Calculated properties

orthorhombic SnCa2Sb (Amm2, #38) / DFT-PBE / density of states N(E) averaged over approximately E_F ± 0.2 eV 0.562 states/eV per atom / mean Fermi velocity ⟨v_F⟩ 4.783 10⁵ m/s
rhombohedral PbGa4Si (R3m, #160), -1% [0001] uniaxial strain / TPSS / density of states N(E) averaged over approximately E_F ± 0.2 eV 0.417 states/eV per atom
matlockite PbFCl (P4/nmm, #129) / DFT-PBE / mean atomic volume 21.0 Å3/atom; vs experimental value: volume 20.40 Å³/atom (diffraction)
rhombohedral LiHV2O6 (R3, #146), under 1.5 GPa pressure / MACE-MPA-0+D3(BJ) (machine-learned potential) / mean atomic volume 8.8 Å3/atom
ZnO (P42/mnm) / revPBE / calculated min. direct gap 0.854 eV; vs experimental value: ZnO (wurtzite, P63mc): band gap 3.37 eV (bulk)
GeSi2N4 (Pm), +1.6% uniaxial strain along [001] / DFT-PBEsol / hole eff. mass (directional harmonic avg.) 1.201 mₑ / strain energy per atom 2.292 meV/atom / stress along the uniaxial loading direction (positive for tension) 4.300 GPa
CoNiGeSi (P21) / DFT-PBE / mean atomic volume 12.0 Å3/atom
hexagonal Ga3Pd2La (P6/mmm, #191), +2.4% biaxial (10-10) strain at constant perpendicular cell length / DFT-PBE / density of states N(E) averaged over approximately E_F ± 0.2 eV 0.420 states/eV per atom / strain energy per atom 15.32 meV/atom / ⟨σ_∥⟩ (tension positive) 5.016 GPa
Ru4IrCu3Al6 (Amm2), +0.5% biaxial strain in the (001) plane / vdW-DF / density of states N(E) averaged over approximately E_F ± 0.4 eV 0.489 states/eV per atom
trigonal Sn2TiS4Se2 (P3m1, #156) / HSEsol / calculated band gap E_g 0.75 eV
wurtzite GaN (P63mc), +0.5% biaxial strain in the (0001) plane / HSE06@PBE / calculated min. direct gap 3.169 eV; vs experimental value: unstrained GaN (P63mc): band gap 3.4 eV (bulk)
rhombohedral ZrHfCSe (R3m, #160) / WC (remark: doubtful: the smearing may have much effect on the result) / density of states at the Fermi energy 0.260 states/eV per atom
tetragonal CrW2HfN2 (P4mm, #99) / SevenNet-0 (machine-learned potential) / mean atomic volume 11.7 Å3/atom
tetragonal Au2NiO4 (I41/a, #88), -0.5% (001) biaxial strain / MACE-MPA-0 (machine-learned potential) (remark: doubtful: it relaxed to a cell whose proportions differ from the given one's by over 8%) / mean atomic volume 12.1 Å3/atom
hexagonal NaSb3O9 (P6/mmm, #191), -1% (0001) biaxial strain / DFT-PBE / mean atomic volume 14.6 Å3/atom
tetragonal ZrGeSi2O8 (I-4, #82), +0.75% (001) biaxial strain / DFT-PBEsol / CBM effective mass 0.42 mₑ
cubic In3Lu (Pm-3m, #221) / DFT-r2SCAN / formation energy per atom -0.43 eV atom⁻¹
rhombohedral NbCsO3 (R3m, #160) / DFT-PBEsol (remark: doubtful: it includes the strain energy of another functional's geometry) / formation energy per atom -2.42 eV atom⁻¹
orthorhombic NbScO4 (Cmmm, #65) / DFT-PBE / formation energy per atom -3.06 eV atom⁻¹
InGa3Te2Se2 (P3m1) / revPBE+D3(BJ) (remark: doubtful: it includes the strain energy of another functional's geometry) / formation energy per atom -0.36 eV atom⁻¹
trigonal ordered Mg0.375Zn0.625O (P3m1, #156), strained +3% in shear between [11-20] and [0001] / DFT-PBE / CBM effective mass 0.23 mₑ
rhombohedral AlBN2 (R3, #146) / r2SCAN+D4 / hole eff. mass (directional harmonic avg.) 1.435 mₑ
orthorhombic NbMo2TiO8 (Cmm2, #35), in the TiV2NbO8 lattice / DFT-PBE / average nearest-neighbour interatomic distance 1.925 Å / ⟨d⟩ from the Mo site to its 6 NNs 1.986 Å
tetragonal SnAl2PbO6 (I-42m, #121) / revPBE+D3(BJ) / CBM effective mass 0.71 mₑ
hexagonal PtMo (P-6m2, #187) / SevenNet-l3i5 (machine-learned potential) / formation energy per atom -0.18 eV atom⁻¹
In2GaAlAs3P (Cm), +2.4% biaxial strain in the (001) plane / DFT-PBEsol / a-axis lattice constant 13.97 Å / length of lattice vector b 4.216 Å / unit-cell parameter c 7.007 Å / density ρ 4.777 g/cm3 / average nearest-neighbour interatomic distance 2.473 Å / shortest center-to-vertex distance in the P coordination polyhedron 2.372 Å
ScGaAl2N4 (Cm), -1.5% uniaxial strain along [010] / DFT-r2SCAN / hole eff. mass (directional harmonic avg.) 1.265 mₑ / strain energy per atom 2.275 meV/atom / stress along the uniaxial loading direction (positive for tension) -4.174 GPa
monoclinic PtZrSb2Cl2 (P2/m, #10), in the ZrPtAs2Cl2 lattice / DFT-r2SCAN (remark: doubtful) / density of states N(E) averaged over approximately E_F ± 0.2 eV 0.223 states/eV per atom
trigonal ordered Si0.5Ge0.5 (P3m1, #156) / GFN1-xTB (tight binding) / compression modulus 78 GPa
Mg3Zn5SSe7 (Pm), +3% biaxial strain in the (010) plane, other dimensions held / DFT-PBE / average nearest-neighbour interatomic distance 2.521 Å / shortest center-to-vertex distance in the Se coordination polyhedron 2.524 Å / longest center-to-vertex distance in the Se coordination polyhedron 2.685 Å
tetragonal RuW7 (P-4m2, #115) / DFT-PBEsol / mean atomic volume 15.7 Å3/atom
Tl2SbBr (P-6m2) / DFT-PBEsol / density of states N(E) averaged over approximately E_F ± 0.2 eV 0.269 states/eV per atom